Simulation summary

* W-Ru-Al compound WRu4Al3 [I4/mmm, #139]: DFT-PBEsol density of states within about 0.4 eV of the Fermi level 0.385 states/eV per atom
* gold indium antimonide Au4In3Sb [I4/mmm, #139], substitutional Al on the In site (site 1 of 2), 1 of 12 replaced: DFT-r2SCAN substitution energy 0.09 eV
* Al2Hf2Si2C5 [R3m, #160]: mBEEF density of states within about 0.4 eV of the Fermi level 0.136 states/eV per atom
* Heusler AlCo2Ti, substitutional Ta on the Co site, 6.25% Ta-doped: MVS density of states within about 0.4 eV of the Fermi level 0.435 states/eV per atom, spin polarisation near the Fermi level 35.89 %, net spin moment of the cell 9.971 μB, largest spin moment on one atom 1.045 μB
* magnesium silver aluminum sulfide Mg2AgAlS4 [I-42m, #121]: DFT-PBEsol mean electron mass 0.23 electron masses
* hafnium titanium bismuth antimonide Hf2Ti2BiSb [I4mm, #107], substitutional In on the Sb site, 1 of 5 replaced: DFT-r2SCAN lattice constant a 3.975 Å, lattice constant c 15.76 Å, mean distance from the doped site to its 9 nearest neighbours 2.875 Å, change in volume per atom 0.106 %
* Sc-Hf-Ir compound ScHfIr2 [Immm, #71]: DFT-PBEsol volume 16.6 Å³ per atom
* MgCd4S3Se2 [R3m], (11-20) surface, 6.3 Å film: DFT-HSE06 theoretical band gap 2.72 eV
* iron indium oxide FeIn2O4 [I41/amd, #141], neutral Fe vacancy, 28 atoms/cell: DFT-PBEsol density of states within about 0.4 eV of the Fermi level 0.276 states/eV per atom, spin polarisation near the Fermi level -98.11 %, net spin moment of the cell 14.03 μB, largest spin moment on one atom 3.680 μB
* lutetia (Lu2O3) [R-3c, #167]: r²SCAN+SOC volume 13.6 Å³ per atom [expt.: Lu2O3 (I213): volume = 14.02 Å³/atom (diffraction)]
* Ti3Co2Cu [P-3m1], (10-10) surface, 10.9 Å film: DFT-r2SCAN (remark: doubtful) density of states within about 0.2 eV of the Fermi level 0.699 states/eV per atom, spin polarisation near the Fermi level 12.08 %, largest spin moment on one atom 1.536 μB
* Rh3IrBa4Sb4F4 [I-42m, #121]: DFT (LDA) (remark: doubtful: it includes the strain energy of another functional's geometry) energy of formation -1.97 eV per atom
* Ti-Ag-In compound Ti4AgIn3 [Fmmm, #69], substitutional Cd on the In site (next to 4 Ag and 8 Ti), 1 of 12 replaced: TM (remark: doubtful: it includes the strain energy of another functional's geometry) substitution energy 0.65 eV
* ZrSiC2 [P3m1, #156], neutral Li in an interstitial position, 36 atoms/cell: DFT-HSE06 theoretical widest gap near the Fermi level 1.409 eV, theoretical gap between filled and empty levels 0.000 eV
* Mn2Fe4Co [R3m]: PET-OMat-S (machine-learned potential) volume 10.9 Å³ per atom
* LiRbGeF6 [P312, #149]: DFT-HSE06 theoretical smallest direct gap 8.717 eV
* Ca-Y-Ag compound Ca2YAg [P4mm, #99]: MACE-MPA-0 (machine-learned potential) (remark: without LO-TO splitting) top optical phonon 138 cm⁻¹
* YPt4Ge [Pmma], (001) surface, 6.8 Å film: HISS theoretical band gap 0.00 eV
* yttrium scandium niobium germanide YScNb2Ge2 [P4mm, #99], neutral Sc-on-Y antisite, 24-atom supercell, referenced to the pure elements: vdW-DF-cx (remark: doubtful: it includes the strain energy of another functional's geometry) defect formation energy 0.12 eV
* Rh-Pt-Cu compound RhPt4Cu7 [P-3m1, #164]: DFT (LDA) density of states within about 0.4 eV of the Fermi level 0.559 states/eV per atom
* YScO3 [Pnma]: DFT-HSE06 lattice constant a 5.693 Å, lattice constant b 7.917 Å, lattice constant c 5.412 Å, density 4.952 g/cm³, mean distance to the nearest neighbour 2.113 Å, shortest distance between two atoms 2.073 Å [expt.: density = 4.931 g/cm³ (perovskite, from unit-cell volume)]
* strontium calcium zirconium oxide Sr3CaZr4O12 [P-42m, #111]: DFT-PBEsol volume 13.5 Å³ per atom
* niobium platinum silicide NbPtSi [Pnma, #62]: DFT-HSE06 density of states within about 0.4 eV of the Fermi level 0.418 states/eV per atom
* Cu-Zn-Ga compound CuZn3Ga [Cmcm, #63]: DFT-PBEsol theoretical band gap 0.00 eV
* germanium ditelluride (GeTe2), thin (001)-oriented layer, thickness ~12 Å, Se replacing the outermost Te atoms: BEEF-vdW ionization potential 5.43 eV
* Sn2HfSiO8 [Immm, #71]: DFT-r2SCAN bulk modulus 223 GPa
* Al2B6N5P3 [P3m1], Se substituting for P (site 1 of 3), 16.7% Se: DFT-r2SCAN net spin moment of the cell 0.976 μB, largest spin moment on one atom 0.332 μB
* magnesium cadmium mercury selenide MgCdHg2Se4 [P3m1, #156], neutral Li in an interstitial position, 32 atoms/cell: DFT-HSE06 theoretical widest gap near the Fermi level 0.657 eV, theoretical gap between filled and empty levels 0.000 eV
* Sr-Y-Ni-Ga compound SrY2Ni4Ga2 [C2/m, #12], (010) facet, film thickness 8.1 Å: DFT-HSE06 theoretical band gap 0.00 eV
* La-Ru-Pd compound La2RuPd [Fm-3m, #225]: DFT-r2SCAN density of states within about 0.4 eV of the Fermi level 0.545 states/eV per atom
* Al-Cu compound AlCu [P21/m, #11], (010) facet, film thickness 11.9 Å: MS-PBEl density of states within about 0.2 eV of the Fermi level 0.300 states/eV per atom
* Ti-Mo-Pd compound TiMoPd6 [Pmm2, #25], neutral Mo-on-Ti antisite, 32 atoms/cell: DFT-HSE06 density of states within about 0.4 eV of the Fermi level 0.511 states/eV per atom